## trigonal ordered Ga$_{2.5}$Al$_{0.5}$N$_2$P (space group P3m1)
GGA-PBE results
density of states within about 0.4 eV of the Fermi level: 0.067 states/eV per atom

## Zn2Al5 (space group C2/m)
GGA-PBE results
lattice constant a: 9.449 Å
lattice constant b: 2.881 Å
lattice constant c: 8.370 Å
β of the conventional cell: 95.72 °

## Bi2Te3 (space group R-3m), sheet, 2 layers
PBE+D3(BJ) results
cleavage energy: 0.46 J/m²

## monoclinic ordered Zr$_{0.25}$Ti$_{0.75}$N(010) slab (space group C2/m), 7.6 Å thick film
GGA-PBE results
work function: 2.59 eV

## Ga8TeSe3S4, sheet
DFT-LDA results
remark: doubtful
ionization potential: 6.07 eV

## monoclinic Al$_2$B$_3$N$_5$ (space group C2)
PBE0@PBE results
computed widest gap near the Fermi level: 5.237 eV
computed gap between filled and empty levels: 5.237 eV

## trigonal HfNbS$_4$ (space group P$\bar{3}$m1), neutral Hf vacancy (VHf), 24-atom cell, chemical potentials of the pure elements
r²SCAN+D3(BJ) results
defect formation energy: 9.61 eV

## orthorhombic Hf$_2$Ti$_2$CN$_3$ (space group Pmm2), neutral Ti vacancy (VTi) (next to 2 C and 4 N), supercell of 32 atoms
GGA-PBE results
mean outward shift of the defect site's first shell of neighbours: 0.075 Å
largest shift of a host atom: 0.103 Å

## tetragonal ZrNi$_4$As$_2$(001) slab (space group P4$_2$/mnm), 5.6 Å thick film
GGA-PBEsol results
work function: 4.54 eV

## GeSc2Te4 (space group I-4m2), (100) surface, 14.6 Å film
GGA-PBEsol results
electron affinity: 4.37 eV

## fluorite-type CoSi$_2$ (space group Fm$\bar{3}$m), neutral Co on the Si site (CoSi), Si-rich environment, 48 atoms per supercell
AM05 results
remark: doubtful: it includes the strain energy of another functional's geometry
defect formation energy: 3.19 eV

## MgZn3S3Se (space group R3m), (11-20) surface, 3.9 Å film
GGA-PBE results
mean distance to the nearest neighbour: 2.300 Å
distance between the film's outermost nuclei: 2.440 Å
shortest distance between two atoms: 2.264 Å

## 3R-MoS2 (space group R3m)
PET-OMAD-S+D3(BJ) (machine-learned potential) results
energy of formation: -1.09 eV per atom
expt.: MoS2 (P63/mmc): formation enthalpy -65.8 kcal/mol (298 K)

## monoclinic ordered Sn$_{0.0625}$Ge$_{0.1875}$Si$_{0.75}$ (space group Cm)
GGA-PBE results
computed widest gap near the Fermi level: 0.315 eV
computed gap between filled and empty levels: 0.315 eV

## orthorhombic AgInS$_2$(010) slab, 12.3 Å thick film
GGA-PBEsol results
computed band gap: 1.00 eV
expt.: bulk AgInS2 (Pna21): band gap 1.98 eV (300 K, polarized electroreflectance)

## O1-NiO$_2$
PBE+D3(BJ) results
lattice constant a: 2.818 Å
lattice constant c: 4.390 Å
density: 4.987 g/cm³
mean distance to the nearest neighbour: 1.881 Å
mean spacing of the layers: 4.390 Å

## HfTiGe2Si2 (space group F222), (110) surface, 10.9 Å film
r²SCAN results
remark: doubtful: it includes the strain energy of another functional's geometry
surface energy: 1.93 J/m²

## orthorhombic GaAl$_2$Sb$_2$As(100) slab (space group Imm2), 10.7 Å thick film
r²SCAN+D3(BJ) results
remark: doubtful: it includes the strain energy of another functional's geometry
surface energy: 0.76 J/m²

## δ-WN(11$\bar{2}$0) slab (space group P$\bar{6}$m2), 8.6 Å thick film
GGA-PBE results
work function: 4.48 eV
expt.: WN (phase not stated): work function 5 eV (capacitor top electrode material)

## hexagonal Si$_2$CGe(10$\bar{1}$0) slab (space group P6$_3$mc), 11.8 Å thick film
PBE+D3(BJ) results
density of states within about 0.2 eV of the Fermi level: 0.264 states/eV per atom

## monoclinic CaCdF$_4$ (space group C2/m)
GGA-PBEsol results
energy of formation: -3.07 eV per atom

## hexagonal SrCuSb (space group P6$_3$/mmc)
GGA-PBEsol results
volume: 25.0 Å³ per atom

## berndtite (SnS$_2$) (space group P$\bar{3}$m1), isolated sheet, 3 monolayers
rev-vdW-DF2 results
computed band gap: 1.42 eV
expt.: SnS2 (P-3m1): band gap 2.27 eV (monolayer)

## monoclinic ordered Ga$_{0.125}$Al$_{0.875}$N (space group Cm), neutral Al vacancy (VAl) (site 6 of 7), 32-atom cell, chemical potentials of the pure elements
DFT-LDA results
defect formation energy: 9.94 eV

## In2PSb (space group R3m), neutral In vacancy (next to 1 P and 3 Sb), 32-atom cell
GGA-PBEsol results
mean outward shift of the defect site's first shell of neighbours: -0.488 Å
largest shift of a host atom: 0.551 Å

## GaAlAsSb (space group Pmm2), Ti substituting for Al, under -3% of biaxial strain in the (001) plane ({001} on the underlying tetragonal axes), 25% Ti
GGA-PBE results
computed gap between filled and empty levels: 0.000 eV

## cubic IrSi$_2$(111) slab (space group Fm$\bar{3}$m), 6.6 Å thick film
vdW-DF-C09 results
computed band gap: 0.00 eV

## alpha-SnS(010) slab, 8.1 Å thick film
GGA-PBE results
mean distance to the nearest neighbour: 2.570 Å
distance between the film's outermost nuclei: 5.963 Å
shortest distance between two atoms: 2.528 Å

## monoclinic InGa$_2$Se$_3$ (space group Cm)
DFT-LDA results
remark: doubtful: it includes the strain energy of another functional's geometry
energy of formation: -0.51 eV per atom

## monoclinic LaTaO$_4$(001) slab, 11.5 Å thick film
GGA-PBEsol results
ionization potential: 5.69 eV

## LiCl (space group P63mc)
r²SCAN+D4 results
computed band gap: 6.63 eV
expt.: LiCl (Fm-3m): band gap 9.4 eV

## orthorhombic Ti$_2$CoNiSi$_2$(100) slab (space group Pmn2$_1$), 5.5 Å thick film
GGA-PBE results
surface energy: 2.50 J/m²